1. tetragonal BeGa2O4 (space group I-42d, No. 122): HSE06 hybrid DFT theoretical bandgap 4.76 eV
2. tetragonal AgZn2InSe4 (space group I-42m, No. 121): r2SCAN meta-GGA theoretical bandgap 0.94 eV
3. Sc2Ti3O9 (space group Cmc21): HSE06 hybrid DFT theoretical bandgap 4.45 eV
4. brannerite-type magnesium metavanadate: HSE06 hybrid DFT theoretical bandgap 4.14 eV
5. tetragonal HgGa2SiSb4 (space group I-42m, No. 121): HSE06 hybrid DFT theoretical bandgap 0.36 eV
6. NbSbO4 (space group Pna21): G0W0 with spin-orbit coupling theoretical bandgap 4.05 eV [observed: band gap = 3.1 eV (powder, diffuse reflectance)]
7. rhombohedral Y6MgC3S4 (space group R-3m, No. 166): HSE06 hybrid DFT theoretical bandgap 0.68 eV
8. tetragonal HgGa2SiP4 (space group I-4, No. 82): HSE06 hybrid DFT theoretical bandgap 1.75 eV
9. pyrite-type plumbic oxide: r2SCAN meta-GGA theoretical bandgap 0.00 eV [observed: PbO2 (β, P42/mnm): optical gap = 1.7 eV]
10. tetragonal PbCu2GeS4 (space group I-42m, No. 121): HSE06 hybrid DFT theoretical bandgap 1.97 eV [observed: PbCu2GeS4 (P31): band gap = 1.55 eV (powder, diffuse reflectance)]
11. tetragonal Sc6RhN4 (space group I4/mmm, No. 139): r2SCAN meta-GGA theoretical bandgap 0.00 eV
12. trigonal Dy2O2Se (space group P-3m1, No. 164): HSE06 hybrid DFT (remark: 4f levels left out) theoretical bandgap 3.13 eV
13. Sc3CoGa11 (space group P4/mmm): r2SCAN meta-GGA theoretical bandgap 0.00 eV
14. monoclinic CsAgZnTiS4 (space group P2, No. 3): HSEsol theoretical bandgap 2.92 eV
15. orthorhombic Ba2CaBi2 (space group Pnma, No. 62): r2SCAN+rVV10 theoretical bandgap 1.00 eV
16. tetragonal LiAlSi2As4 (space group I-4, No. 82): DD-RSH-CAM with spin-orbit coupling theoretical bandgap 1.75 eV
17. CdAlBiTe (space group R3m): HSE06 hybrid DFT theoretical bandgap 0.65 eV
18. RbMnP (space group P4/nmm): r2SCAN+rVV10 theoretical bandgap 1.22 eV
19. monoclinic KGaTe2 (space group Cc, No. 9): r2SCAN+rVV10 theoretical bandgap 1.66 eV
20. half-Heusler ThPtSn: r2SCAN meta-GGA theoretical bandgap 0.87 eV
21. hexagonal Zr2TiB6 (space group P6/mmm, No. 191): r2SCAN meta-GGA theoretical bandgap 0.00 eV
22. tetragonal scheelite bismuth orthovanadate: HSE06 hybrid DFT theoretical bandgap 3.29 eV
23. Cs2Sn2S3 (space group I213): r2SCAN meta-GGA theoretical bandgap 1.31 eV
24. CuB6Se2 (space group Aea2): HSE06 hybrid DFT theoretical bandgap 1.65 eV
25. orthorhombic PdSnSe (space group Pca21, No. 29): HSE06 hybrid DFT theoretical bandgap 0.00 eV
26. SiC (space group P-3m1): r2SCAN meta-GGA theoretical bandgap 1.51 eV [observed: SiC (4H, P63mc): band gap = 3.3 eV (approximate)]
27. monoclinic Zn(OH)2·H2O (space group Cc, No. 9): HSE06 hybrid DFT theoretical bandgap 5.42 eV
28. rhombohedral Ba7Hf(BO3)6 (space group R-3, No. 148): HSE06 hybrid DFT theoretical bandgap 6.00 eV
29. monoclinic LuTe2 (space group C2/m, No. 12): HSE06 hybrid DFT theoretical bandgap 0.64 eV
30. rhombohedral CoSc3O6 (space group R-3, No. 148): evGW0 theoretical bandgap 3.84 eV
31. trigonal Ba5Nb4O15 (space group P-3m1, No. 164): HSE06 hybrid DFT theoretical bandgap 4.25 eV [observed: band gap = 3.59 eV (powder, UV-vis diffuse reflectance)]
32. trigonal InGa5Hf9N9S3Cl3 (space group P-3, No. 147): r2SCAN+rVV10 theoretical bandgap 0.00 eV